Q: What does MACE-MPA-0 (machine-learned potential) give for orthorhombic SrNi2Ga2 [Fddd]?
A: The V/N is 19 Å³ per atom.

Task: estimate the HSE06 hybrid DFT result for La2Cu2AlInGa4 [Pmm2] (-1.5% biaxial strain in the (100) plane).
Answer: V/N 20 Å³ per atom

Q: What does PET-OMAD-S (machine-learned potential) give for monoclinic Rb2AgTlF6 [C2/m] (-1% uniaxial strain along [100])?
A: The V/N is 18 Å³ per atom.

Task: estimate the BEEF-vdW result for orthorhombic MgZr4N5 [Immm].
Answer: V/N 12 Å³ per atom

Q: What does HSE06 hybrid DFT give for Na2Zn2AsP [P-4m2]?
A: The V/N is 20 Å³ per atom.

Q: What does BEEF-vdW give for monoclinic Cu2HfTe3 [C2/m] (-1.2% uniaxial strain along [100])?
A: The V/N is 26 Å³ per atom.
When unstrained Cu2HfTe3 (C2/m) is measured, the volume is 24.42 Å³/atom (diffraction).

Q: What does PET-OMat-S (machine-learned potential) give for TiNb2AlC3 [R3m]?
A: The V/N is 12 Å³ per atom.

Q: What does r2SCAN meta-GGA give for TiNb3W3Al [R3] (+1.5% uniaxial strain along [11-20])?
A: The V/N is 17 Å³ per atom.

Q: What does HSE06 hybrid DFT give for GeSiC [Ima2] (at 3 GPa)?
A: The V/N is 13 Å³ per atom.

Q: What does DFT (PBEsol) give for cubic Rb2CaHgF6 [Fm-3m]?
A: The V/N is 18 Å³ per atom.

Q: What does r2SCAN+D3(BJ) give for C14H14N4O4 [P-1] (+1.5% biaxial strain in the (100) plane)?
A: The V/N is 9 Å³ per atom.
When unstrained C14H14N4O4 (P-1) is measured, the volume is 9.93 Å³/atom (298 K, diffraction).

Q: What does SevenNet-0 (machine-learned potential) give for Mn2NiIn3 [P4/mmm] (+3% biaxial strain in the (110) plane)?
A: The V/N is 18 Å³ per atom.

Task: estimate the MACE-MPA-0 (machine-learned potential) result for monoclinic Hf2IrSi2 [C2/m] (at 6 GPa).
Answer: V/N 16 Å³ per atom

Task: estimate the DFT (PBEsol) result for TiRh4Al5 [P4/mmm].
Answer: V/N 14 Å³ per atom

Task: estimate the HSE06+D3 result for orthorhombic Al2NAs [Pmma].
Answer: V/N 15 Å³ per atom

Task: estimate the HSE06 hybrid DFT result for chalcopyrite AgGaTe2 (at 0.5 GPa).
Answer: V/N 31 Å³ per atom
As measured, AgGaTe2 (I-42d) at ambient pressure has a volume of 29.51 Å³/atom (diffraction).

Task: estimate the SevenNet-l3i5 (machine-learned potential) result for tetragonal Ru4Ni5 [I4/mmm].
Answer: V/N 12 Å³ per atom

Task: estimate the DFT (PBEsol) result for orthorhombic Cu2ZnGeS4 [Ama2].
Answer: V/N 19 Å³ per atom

Q: What does MS-PBEl give for monoclinic MgVO2 [C2/m]?
A: The V/N is 10 Å³ per atom.

Task: estimate the EAM (force field) result for tetragonal Mg3WPd12 [P4/mmm].
Answer: V/N 16 Å³ per atom

Q: What does GFN1-xTB (tight binding) give for rhombohedral Pb4SnSe2Te3 [R-3m] (+0.75% biaxial strain in the (0001) plane)?
A: The V/N is 28 Å³ per atom.

Q: What does HSE06 hybrid DFT give for cubic CoRu2Sb [Fm-3m]?
A: The V/N is 14 Å³ per atom.

Q: What does DFT (PBEsol) give for orthorhombic Ca2SnO4 [Fddd]?
A: The V/N is 15 Å³ per atom.
Experiment gives Ca2SnO4 (Pbam) a volume of 13.02 Å³/atom (diffraction).

Q: What does rVV10 give for triclinic C16H8F4I2N2O2 [P-1]?
A: The V/N is 12 Å³ per atom.
Measurements on it find a volume of 12.67 Å³/atom (90 K, diffraction).